First-principles data

According to DFT-PBEsol, TaW6Nb (P4/mmm) has a formation energy per atom of -0.08 eV per atom.

At the DFT-r2SCAN level, NaInBi (P1) shows an average volume per atom of 32.3 Å3/atom.

At the SCAN level, PdMoTiHf (P4mm) ((001) in-plane biaxial strain of +3.6%) shows a near-Fermi-level density of states (DOS, window half-width ≈ 0.2 eV) of 0.715 states/eV per atom, an average electron speed at the Fermi level of 3.765 10⁵ m/s, an E_strained − E_unstrained of 38.71 meV/atom and a mean biaxial stress (tension positive) of 9.893 GPa.

At the DFT-HSE06 level, TaBaAs2 (P63/mmc) shows a calculated VBM–CBM gap of 0.00 eV.

According to TASK, Ga3Fe13 (Amm2) (under 2.5 GPa) has a magnetic moment of 2.20 μB per atom.

At the DFT-r2SCAN level, Cs2AgAuS2 (Ama2) (remark: doubtful: the gap is so narrow that the bands may be inverted) shows an electron effective mass m* of 0.06 m_0.

According to r2SCAN+rVV10, PbTi3 (Cmcm) has an average volume per atom of 18.2 Å3/atom.

According to DFT-r2SCAN, Ir4Pt5 (I4/mmm) has a near-Fermi-level density of states (DOS, window half-width ≈ 0.2 eV) of 1.412 states/eV per atom.

According to DFT-HSE06, AlGa2B2N5 (Imm2) (shear strain of +1.8% between the [010] and [001] directions) has a calculated VBM–CBM gap of 4.21 eV.

According to DFT-PBEsol, CoSi (C2/m) has a near-Fermi-level density of states (DOS, window half-width ≈ 0.2 eV) of 0.486 states/eV per atom.

At the DFT-PBEsol level, Mg2SeS (P-4m2) (under uniaxial strain of -3% in the [100] direction) shows a calculated minimum vertical band gap of 2.576 eV.

At the rVV10 level, C6H18B3Cl6N3Pb3 (R3c) shows a C33 of 18.42 GPa, a C44 of 4.57 GPa and a Voigt-Reuss-Hill Poisson ratio ν_VRH of 0.304.

At the r2SCAN+D3(BJ) level, CH4N2S (P21212) (under 0.5 GPa) shows an electron effective mass m* of 1.16 m_0.

At the DFT-PBEsol level, AlNi (C2/m) (-3% biaxial strain in the (001) plane) shows an average volume per atom of 12.1 Å3/atom. In the lab, unstrained AlNi (Pm-3m) shows a volume of 11.96 Å³/atom (diffraction).

At the DFT-r2SCAN level, Nb6W (I4/mmm) shows a near-Fermi-level density of states (DOS, window half-width ≈ 0.2 eV) of 1.253 states/eV per atom.

At the DFT-HSE06 level, BiSbTe2O7 (C2/c) shows a ΔE relative to the C2 configuration of 6.605 meV/atom.

According to PET-OMat-S (machine-learned potential), CrCsS2 (Immm) (remark: doubtful: it relaxed to a cell whose proportions differ from the given one's by over 8%) has a polycrystalline shear modulus in the Voigt-Reuss-Hill approximation of 5.59 GPa, a Hill-averaged Young's modulus of 15.23 GPa, a Voigt-Reuss-Hill Poisson ratio ν_VRH of 0.362, a speed of sound (longitudinal, polycrystalline) of 2.733 km/s, a polycrystalline transverse sound velocity of 1.271 km/s and a Debye temperature from elastic constants of 137.3 K.

According to DFT-r2SCAN, GeSi5 (P-3m1) has an electron effective mass m* of 0.27 m_0.

At the PBEsol+SOC level, InMn2Ge (P4/mmm) shows a calculated VBM–CBM gap of 0.00 eV.

At the PET-OMat-S (machine-learned potential) level, LaRuCrSi2 (I-4m2) (remark: without LO-TO splitting) shows an ω_max(Γ) of 371 cm⁻¹.

According to N12, CaBiSe2Br (C2/m) has a direction-averaged hole mass mh (harmonic mean) of 1.863 m_0.

According to SCAN, C2H5O3Re (P21/c) (under 3 GPa) (remark: doubtful) has a direction-averaged hole mass mh (harmonic mean) of 4.448 m_0.

At the SevenNet-l3i5 (machine-learned potential) level, Sc2Mg3O6 (R3m) shows a formation energy per atom of -2.99 eV per atom.

According to DFT (LDA), AlIn3N3As (Pm) ((100) in-plane biaxial strain of +2.4%, no out-of-plane cell relaxation) has an E_strained − E_unstrained of 15.70 meV/atom and a mean biaxial stress (tension positive) of 6.014 GPa.